DFT results

Si2O3 (silicon sesquioxide) (R-3c), (01-15) slab
functional: r2SCAN meta-GGA
γ_surf: 1.36 J/m^2

(212)-oriented Hf2Ni2Sn surface (P42/mnm), without spin polarization
functional: r2SCAN meta-GGA
γ_surf: 1.89 J/m^2

(211)-oriented Cs2HgCdF6 surface (Fm-3m)
functional: r2SCAN meta-GGA
γ_surf: 0.47 J/m^2

FeF3 (iron(III) fluoride) (P6322), (10-11) slab
functional: r2SCAN+U
γ_surf: 0.80 J/m^2

(101)-oriented Li5AgSb2 surface (P-4m2)
functional: r2SCAN meta-GGA
γ_surf: 0.48 J/m^2

(310)-oriented bcc molybdenum surface
functional: r2SCAN meta-GGA
γ_surf: 3.36 J/m^2
experiment: Mo (Im-3m): mean surface energy 3 J/m²

(010)-oriented Mg2Ga2Sb2TeSe surface (Pm)
functional: r2SCAN+rVV10
γ_surf: 0.61 J/m^2

(210)-oriented MnP-type platinum silicide surface
functional: r2SCAN meta-GGA
γ_surf: 1.32 J/m^2

(11-23)-oriented InAl4Bi2Sb3 surface (R3m)
functional: r2SCAN+rVV10
γ_surf: 0.69 J/m^2

(011)-oriented FeCoB surface (Fmmm)
functional: r2SCAN meta-GGA
γ_surf: 2.68 J/m^2

(102)-oriented BeAl2SiP4 surface (I-4)
functional: r2SCAN meta-GGA
γ_surf: 1.11 J/m^2

Th2C3 (I-43d), (110) surface
functional: r2SCAN meta-GGA
γ_surf: 1.34 J/m^2

CaPrMgFeO6 (P21), (11-2) surface
functional: r2SCAN meta-GGA
remark: may be polar
γ_surf: 1.33 J/m^2

(100)-oriented Cs2ZrTe3 surface (Cmcm)
functional: r2SCAN meta-GGA
γ_surf: 0.16 J/m^2

BaZrS3 (barium zirconium sulfide) (P63/mmc), (10-12) slab
functional: r2SCAN+U
remark: perhaps lowered by a distortion
γ_surf: 0.61 J/m^2

(11-20)-oriented NaGa4N4H surface (P3m1)
functional: r2SCAN meta-GGA
γ_surf: 1.68 J/m^2